Computed values

PET-OMat-S (machine-learned potential) predicts that RuNi in #166 has a volume of 12.5 Å^3/atom.
GGA-PBE predicts that SiSn in #160 has a volume of 28.2 Å^3/atom.
EAM (force field) gives Ni3Pd4Co3 in #8 (under uniaxial strain of -1.6% in the [100] direction) a volume of 12.7 Å^3/atom.
In the lab, SnO2 (P42/mnm) shows a volume of 11.91 Å³/atom (diffraction). rigid-ion Morse (force field) gives fluorite-type tin dioxide in #225 a volume of 10.9 Å^3/atom.
As measured, unstrained Rh3La4 (I-43d) has a volume of 25.70 Å³/atom (diffraction). GGA-PBE predicts that Rh3La4 in #220 (+0.5% (110) biaxial strain) has a volume of 26.4 Å^3/atom.
Experimentally, unstrained FeSn2 (I4/mcm) has a volume of 18.97 Å³/atom (diffraction). SevenNet-0 (machine-learned potential) predicts that FeSn2 (iron distannide) in #69 (under uniaxial strain of -2% in the [001] direction) has a volume of 18.5 Å^3/atom.
As measured, BiSCl (Pnma) has a volume of 25.33 Å³/atom (diffraction). optB88-vdW gives demicheleite-(Cl) (bismuth sulfochloride) in #62 a volume of 26.8 Å^3/atom.
SevenNet-l3i5 (machine-learned potential) predicts that NbZrSrKO6 in #216 has a volume of 14.1 Å^3/atom.
r²SCAN predicts that Pb4MgS3Se2 in #8 has a volume of 26.1 Å^3/atom.
In the lab, Bi2DyO4Br (P4/mmm) shows a volume of 17.17 Å³/atom (diffraction). SevenNet-l3i5 (machine-learned potential) gives Bi2DyO4Br in #123 a volume of 18.0 Å^3/atom.
LDA gives InSbSeTe2 in #160 a volume of 28.6 Å^3/atom.
GGA-PBE gives WNbCsO6 in #74 (+1.5% (100) biaxial strain) a volume of 16.4 Å^3/atom.
In the lab, unstrained Ga3Hf5 (P63/mcm) shows a volume of 19.48 Å³/atom (diffraction). GGA-PBEsol gives Ga3Hf5 in #193 (+2.4% (0001) biaxial strain) a volume of 19.6 Å^3/atom.
GFN1-xTB (tight binding) gives Al3PAs2 in P3m1 (at 3 GPa) a volume of 20.7 Å^3/atom.
Experimentally, V2O5 (Pmmn) has a volume of 12.91 Å³/atom (diffraction). GGA-PBEsol gives orthorhombic vanadium pentoxide in #59 a volume of 12.6 Å^3/atom.
SevenNet-0+D3(BJ) (machine-learned potential) predicts that TeI2 (tellurium diiodide) in #136 (pressure: 0.5 GPa) (remark: doubtful: it relaxed to a cell whose proportions differ from the given one's by over 8%) has a volume of 39.2 Å^3/atom.